Computed values

Ni2Pt2Fe (space group R3m) by r²SCAN → lattice constant a 2.682 Å, lattice constant c 31.59 Å, density 14.26 g/cm³, mean distance to the nearest neighbour 2.562 Å, shortest distance between two atoms 2.466 Å
Al16Rh7Ti6 (space group Fm-3m), substitutional hafnium on the titanium site, 1 of 6 replaced by r²SCAN-L → substitution energy -0.25 eV
ZrHf2SiC4 (space group P3m1), (11-20) facet, 5.2 Å thin film by HSE12s → ionization potential 3.90 eV
PbSe2 (space group I4/mcm), substitutional zirconium on the lead site, 1 of 8 replaced by optB88-vdW (remark: doubtful) → substitution energy -1.38 eV
Ag2O3 (space group Fdd2) by GGA-PBEsol → volume 12.4 Å³ per atom [observed: volume 12.36 Å³/atom (diffraction)]
C40 CrSi2 (space group P6222), substitutional erbium on the chromium site, 1 of 9 replaced by r²SCAN (remark: doubtful) → net spin moment of the cell 4.143 μB, largest spin moment on one atom 3.043 μB
Zn4Au5Hf (space group P4/mmm) by r²SCAN → density of states within about 0.4 eV of the Fermi level 0.367 states/eV per atom
Ir12VSc3 (space group Im-3m) by SOGGA → volume 14.4 Å³ per atom
ordered Sr1.5Ca0.5Zn (space group P4mm), (1 1 0) facet, 8.1 Å thin film by r²SCAN+SOC → calculated band gap 0.00 eV
Mg5CaAs4 (space group P-3m1), (11-20) facet, 4.3 Å thin film by HSE → ionization potential 4.89 eV
Ga2ZnPdSr (space group I-4m2), (1 0 0) facet, 8.7 Å thin film by HSE → calculated band gap 0.00 eV
InSc3Si4O14 (space group R-3m) by r²SCAN → volume 9.3 Å³ per atom
Cu2CdSnTe4 (space group I-42m) by r²SCAN → lattice constant a 6.259 Å, lattice constant c 12.36 Å [observed: a = 6.198, c = 12.256 Å (tetragonal)]
Ba2ZnIn3Ga4 (space group P-4m2), neutral Ga vacancy (site 3 of 3), 30-atom cell, from the pure elements by PET-OMat-S (machine-learned potential) → defect formation energy 0.88 eV
CuRhIrBa (space group R3m), (11-20) facet, 4.3 Å thin film by HSE → density of states within about 0.2 eV of the Fermi level 0.287 states/eV per atom, spin polarisation near the Fermi level -8.64 %, largest spin moment on one atom 0.727 μB
vacancy-ordered double perovskite PdRb2I6, substitutional potassium on the rubidium site, 1 of 8 replaced by r²SCAN → substitution energy 0.22 eV
Ta2Nb5N7 (space group P-6m2) by MACE-MPA-0 (machine-learned potential) → shear modulus (Hill average) 174.2 GPa, Young's modulus (Hill average) 457.1 GPa, elastic constant C11 661.0 GPa, elastic constant C12 277.5 GPa, elastic constant C13 244.5 GPa, elastic constant C33 798.3 GPa
AlNaP2Se6 (space group C2), 2D sheet, 1L nanosheet by HSE06+D3 → cleavage energy 0.19 J/m²
Co5V (space group C2/m) by r²SCAN (remark: doubtful) → energy of formation -0.02 eV per atom
Al2B2P3Sb (space group R3m), (11-20) facet, 3.7 Å thin film by r²SCAN → calculated smallest direct gap 0.922 eV
CoBaKH6 (space group F-43m), neutral hydrogen interstitial, 36-atom supercell, referenced to the pure elements by GGA-PBEsol (remark: doubtful) → defect formation energy 0.98 eV
InTa4Se4S4 (space group F-43m) by PET-MAD-S 1.6 (machine-learned potential) (remark: without LO-TO splitting) → top optical phonon 363 cm⁻¹
Pd5MnMg4 (space group P4/mmm), (1 1 0) facet, 8.5 Å thin film by r²SCAN+rVV10 (remark: not the ground state) → net moment 0.47 μB per atom
Hf3ScTe8 (space group C2/m) by rVV10 → lowest optical phonon at the zone centre (negative if imaginary) 51.43 cm⁻¹